Computed values

Ag2ZnSiO4 (space group Pc) was studied in DFT (r2SCAN), where its volume equals 13.0 Å³/atom. In the lab, it shows a volume of 12.98 Å³/atom (diffraction).
Ga2ScMg (space group P4/mmm) was studied in AM05, where its volume equals 17.8 Å³/atom.
Within HISS, ZnHg2CdS4 (space group Amm2) is found to have a volume of 23.8 Å³/atom.
Au2BaTe2 (space group I4/mmm) was studied in DFT (r2SCAN), where its volume equals 28.6 Å³/atom.
AlZn3Mg2 (space group R-3m) was studied in DFT (PBEsol), where its volume equals 16.6 Å³/atom.
CdSnPAs (space group I212121) was studied in HISS, where its volume equals 26.4 Å³/atom.
AuCsTeSe2 (space group C2/c) was studied in r²SCAN+D3(BJ)-ATM, where its volume equals 34.0 Å³/atom.
RhTiAs (space group P-62m) was studied in PET-OMat-S (machine-learned potential), where its volume equals 15.3 Å³/atom. Experimentally, RhTiAs (Pnma) has a volume of 14.88 Å³/atom (diffraction).
CoYLa (space group Immm) (external pressure of 4 GPa) was studied in DFT (r2SCAN), where its volume equals 24.0 Å³/atom.
Within DFT-LDA, RuSi (space group Pnma) is found to have a volume of 13.1 Å³/atom.
hexagonal CoNiP (space group P-62m) was studied in DFT (PBEsol), where its volume equals 10.4 Å³/atom.
Within hybrid DFT (HSE06), CrHfAs2 (space group P-3m1) is found to have a volume of 18.6 Å³/atom.
NiCuMo2Ti8 (space group I4/mmm) was studied in PET-OMat-S (machine-learned potential), where its volume equals 15.6 Å³/atom.
Within N12, VBaN3 (space group Cmcm) (external pressure of 4 GPa) is found to have a volume of 14.7 Å³/atom.
Within MS-PBEl, TiSiO4 (space group I-4m2) is found to have a volume of 10.3 Å³/atom.
MoWV2 (space group Fm-3m) (external pressure of 3 GPa) was studied in PET-MAD-S 1.6 (machine-learned potential), where its volume equals 14.3 Å³/atom.
FrCsIn2S4 (space group C2) was studied in PET-MAD-S 1.6 (machine-learned potential), where its volume equals 35.6 Å³/atom.
Within PET-OMAD-S (machine-learned potential), Hf3C2 (space group R3m) is found to have a volume of 14.7 Å³/atom.
AlZn2Mn3 (space group Cmmm) was studied in r²SCAN+rVV10, where its volume equals 13.5 Å³/atom.
SnRaLiNaSe4 (space group I-4) (uniaxial [001] strain of +3.6%) was studied in r²SCAN+D3(BJ)+SOC, where its volume equals 29.3 Å³/atom.
Within PET-OMAD-S (machine-learned potential), Sr4SbAs (space group Cmcm) is found to have a volume of 34.0 Å³/atom.
BiInCdMg (space group Pmmm) (uniaxial [001] strain of -0.8%) was studied in DFT-LDA, where its volume equals 24.0 Å³/atom.
Within r²SCAN+rVV10, TiZr2Te6 (space group R-3) is found to have a volume of 29.7 Å³/atom.
Within DFT (PBEsol), AlTiN2 (space group I41/amd) is found to have a volume of 8.9 Å³/atom.
Within MS-B86bl, Y2TiAl9 (space group P-3m1) is found to have a volume of 18.1 Å³/atom.
BaCaP2As2 (space group P-1) was studied in DFT (r2SCAN), where its volume equals 25.2 Å³/atom.
Within PET-MAD-S 1.6 (machine-learned potential), Cu2SrSiS4 (space group I-42m) is found to have a volume of 19.6 Å³/atom.
Within DFT (PBEsol), Ca2P2O7 (space group C2/m) is found to have a volume of 13.0 Å³/atom. When Ca2P2O7 (P41) is measured, the volume is 12.27 Å³/atom (diffraction).
Within r²SCAN-L, Al2In2N3Sb (space group Pm) (+3% isotropic strain within the (100) plane) is found to have a volume of 17.4 Å³/atom.
Within DFT-LDA, Zr3C (space group Immm) is found to have a volume of 18.3 Å³/atom.
Al2AuAgSe4 (space group I-4) was studied in HISS+SOC, where its volume equals 24.2 Å³/atom.
Within LAK, Fe3Al (space group Fm-3m) is found to have a volume of 12.9 Å³/atom.